Calculations on Si4 Ta1 Ti1 in Amm2 with DFT-PBEsol yield a density of electronic states g(E) within roughly 0.2 eV on either side of the Fermi level of 0.433 states/eV per atom.
With WC, we obtain for Cu1 Ni1 in P4/mmm a density of electronic states g(E) within roughly 0.2 eV on either side of the Fermi level of 0.940 states/eV per atom, a spin polarization around the Fermi energy of -58.08 % and a largest local spin magnetic moment μ_spin of 0.577 μ_B.
With LDA (VWN), we obtain for a 2D form of niobium disulfide in P63/mmc (1 layer) a density of electronic states g(E) within roughly 0.2 eV on either side of the Fermi level of 0.856 states/eV per atom.
With vdW-DF-cx, we obtain for fcc cobalt a density of electronic states g(E) within roughly 0.2 eV on either side of the Fermi level of 1.153 states/eV per atom, a Fermi-surface average of vF of 3.717 10⁵ m/s, a spin polarization around the Fermi energy of -71.83 % and a largest local spin magnetic moment μ_spin of 1.570 μ_B. As measured, Co (cubic close-packed (fcc), nanocrystalline, Fm-3m) has an ordered moment of 1.8 μB (film, 21.6 nm, for Co, 300 K, SQUID magnetometry).
Calculations on fcc aluminum with RPBE yield a density of electronic states g(E) within roughly 0.2 eV on either side of the Fermi level of 0.391 states/eV per atom and a Fermi-surface average of vF of 14.99 10⁵ m/s.
With DFT-PBE, we obtain for the (0 0 1) facet of CrB-type nickel monoboride (4.5 Å film) a density of electronic states g(E) within roughly 0.2 eV on either side of the Fermi level of 0.297 states/eV per atom.
With PBE+SOC, we obtain for a (100) film of NiGe (about 8 Å thick) a density of electronic states g(E) within roughly 0.2 eV on either side of the Fermi level of 0.570 states/eV per atom.
With DFT-PBE, we obtain for the (0 0 1) facet of cobalt monoboride in Pnma (7.8 Å film) a density of electronic states g(E) within roughly 0.2 eV on either side of the Fermi level of 0.711 states/eV per atom.
With DFT-PBE, we obtain for the (11-20) facet of Cu1 Mn1 in R-3m (6.4 Å film) (remark: not the ground state) a density of electronic states g(E) within roughly 0.2 eV on either side of the Fermi level of 0.782 states/eV per atom, a spin polarization around the Fermi energy of -55.01 % and a largest local spin magnetic moment μ_spin of 3.888 μ_B.
Calculations on a (10-10)-oriented slab of Au1 Ga1 Zn1 (about 12 Å thick (on the ordered crystal's own axes), with Hg for the outermost Au) with WC yield a density of electronic states g(E) within roughly 0.2 eV on either side of the Fermi level of 0.353 states/eV per atom.
Calculations on the (0 1 0) facet of Fe3 Ni1 in Cmmm (7.8 Å film) with DFT-PBEsol yield a density of electronic states g(E) within roughly 0.2 eV on either side of the Fermi level of 0.986 states/eV per atom, a spin polarization around the Fermi energy of -34.95 % and a largest local spin magnetic moment μ_spin of 2.731 μ_B.
Calculations on the (0 1 0) facet of Au1 Pt1 Sn8 in C222 (17.6 Å film) with DFT-PBE (remark: doubtful) yield a density of electronic states g(E) within roughly 0.2 eV on either side of the Fermi level of 0.470 states/eV per atom.
Calculations on the (0 1 0) facet of ordered Hf0.5Ti0.5WO4 in Cmmm (6.9 Å film) with DFT-PBE yield a density of electronic states g(E) within roughly 0.2 eV on either side of the Fermi level of 0.548 states/eV per atom.
With DFT (LDA), we obtain for a 2D form of S3 Se1 Sn1 V1 in P21/m (2 layers) a density of electronic states g(E) within roughly 0.2 eV on either side of the Fermi level of 0.549 states/eV per atom, a spin polarization around the Fermi energy of 21.59 % and a largest local spin magnetic moment μ_spin of 0.523 μ_B.
Calculations on Ca1 Ge2 Pd2 in I4/mmm with DFT-PBE yield a density of electronic states g(E) within roughly 0.2 eV on either side of the Fermi level of 0.544 states/eV per atom.
With DFT-PBE, we obtain for the (1 1 0) facet of Al1 Nb1 Ru2 in P4/mmm (4.3 Å film) a density of electronic states g(E) within roughly 0.2 eV on either side of the Fermi level of 0.907 states/eV per atom.